{"formula": "Al2GaN3", "sg": "No. 146", "xc": "rev-vdW-DF2", "calculated band gap [eV]": 3.4, "experiment": "Al2GaN3 (alloy, P63mc): band gap = 4.87 eV (film, optical transmittance and reflectance)"}
{"formula": "LaMoN3", "sg": "Ama2", "xc": "DFT-r2SCAN", "calculated band gap [eV]": 1.2}
{"formula": "HfSSe", "sg": "P3m1", "xc": "r2SCANh", "calculated band gap [eV]": 1.2}
{"formula": "ScAl3C3", "sg": "No. 194", "xc": "evGW@r2SCAN", "calculated band gap [eV]": 1.1}